We ran DFT-PBE on the (110) surface of NiAl4 (I4/m) (8.6 Å film) and found that its calculated band gap is 0.00 eV.
When the (100) SrAuSi3 surface (I4mm) (6.7 Å film) is calculated with DFT-r2SCAN, the calculated band gap is 0.00 eV. Experimentally, bulk SrAuSi3 (I4mm) has a band gap of 0 eV (a metal, no gap).
When the (010) niobium pentoxide surface (Pmmn) (12.9 Å film) is calculated with r2SCAN+rVV10, the calculated band gap is 1.72 eV. Experimentally, bulk Nb2O5 (amorphous) has a band gap of 3.4 eV.
When a (111) film of Nb3Sn (about 7 Å thick, with Au for the outermost Sn) is calculated with rVV10, the calculated band gap is 0.00 eV.
We ran LDA+SOC on a (110)-oriented film of ScRu (about 9 Å thick, with Nb for the outermost Sc) and found that its calculated band gap is 0.00 eV.
We ran DFT-HSE06 on the (001) GeSi2N4 surface (P2_1/m) (13.6 Å film) and found that its calculated band gap is 2.64 eV.
When an atomically thin sheet of 3R-molybdenum disulfide (1 layer) is calculated with LDA (VWN), the calculated band gap is 1.78 eV.
We ran GW (G₀W₀@PBE) on BiSbSTe2 (Cm) and found that its calculated band gap is 0.21 eV.
When scotlandite (lead sulfite) is calculated with DFT-PBE, the calculated band gap is 3.31 eV.
When an atomically thin sheet of HfSSe is calculated with DFT-PBE, the calculated band gap is 0.97 eV.
When Si8Ge3C3Sn2 (P3m1) is calculated with DFT-PBE, the calculated band gap is 0.00 eV.
When AsGaSe2Te (Cm) is calculated with DFT (LDA), the calculated band gap is 0.00 eV.